Simulation summary

IrCuAl [P3m1] was studied in SevenNet-0 (machine-learned potential), where its volume per atom equals 13.5 A^3/atom.

Within PBEsol, cristobalite-type boron phosphate (remark: without LO-TO splitting) is found to have an ω_max(Γ) of 1098 cm^-1.

rhombohedral thallium bismuth telluride [R-3m] was studied in PET-OMAD-S (machine-learned potential), where its volume per atom equals 33.6 A^3/atom.

tetragonal AlBN2 [P-4m2] was studied in PBE, where its θD from the mean sound velocity equals 1192 K.

Within PBEsol, tetragonal ordered Ga0.5Al0.5N [P4/nmm] is found to have a calculated density of 5.835 g/cm^3, a mean nearest-neighbor separation of 2.033 angstrom, a unit-cell edge length a of 2.925 angstrom, a lattice parameter c of 8.300 angstrom and an average nearest-neighbor distance at the 6-coordinate Ga site of 2.086 angstrom.

Within LDA, tetragonal InAl2P2N [I-4m2] is found to have a theoretical Eg (direct) of 0.331 eV.

Within PBEsol, tetragonal nitinol [P4/nmm] is found to have a volume per atom of 13.2 A^3/atom. When TiNi (P21/m) is measured, the volume is 13.68 Å³/atom (diffraction).

InAl2Sb3 [I-4m2] was studied in PBEsol, where its wavenumber of the lowest-lying optical phonon at the Brillouin zone centre (negative if imaginary) equals 44.53 cm^-1, its Tr(κL)/3 at 300 K equals 12.44 W m-1 K-1, its κL perpendicular to c at 300 K equals 14.22 W m-1 K-1 and its average κL at 300 K (isotopically pure) equals 12.55 W m-1 K-1.

Within PBEsol, tetragonal GaBAs2 [P-4m2] (+2% biaxial strain in the (001) plane, other dimensions held) is found to have a mean nearest-neighbor separation of 2.245 angstrom, a shortest B–neighbor distance in the first coordination shell of 2.185 angstrom and a d_max from B to its first coordination shell of 2.185 angstrom.

L12 Au3Pd was studied in LDA (remark: doubtful), where its near-Fermi-level density of states (DOS, window half-width ≈ 0.2 eV) equals 0.336 states/eV per atom.

Within PBEsol, hexagonal lanthanum scandate [P-6m2] (on the lattice of LaLuO3) is found to have a B0 of 84 GPa.

Within HSE06, cubic WSTe [F-43m] is found to have a theoretical VBM–CBM gap of 0.00 eV.

tetragonal B2NP [I-42d] was studied in GFN1-xTB (tight binding) (remark: without LO-TO splitting), where its ω_max(Γ) equals 897 cm^-1.

O3-lithium cobalt oxide (+0.75% biaxial strain in the (0001) plane) was studied in RPBE, where its theoretical Eg (direct) equals 0.909 eV.

Within vdW-DF, perovskite-type LaRh3B is found to have a volume per atom of 16.4 A^3/atom. Experimentally, it has a volume of 15.27 Å³/atom (diffraction).

tetragonal Ti3CN2 [I4/mmm] (on the lattice of Zr3CN2) was studied in r2SCAN, where its near-Fermi-level density of states (DOS, window half-width ≈ 0.2 eV) equals 0.458 states/eV per atom, its polarization-averaged intraband plasma energy equals 4.624 eV, its ωp (basal plane) equals 5.398 eV, its Drude ħω_p (c-axis component) equals 2.424 eV, its directionally averaged resistivity–mean free path product equals 11.21 10⁻¹⁶ Ω m² and its resistivity–mean free path product in the basal plane equals 8.517 10⁻¹⁶ Ω m².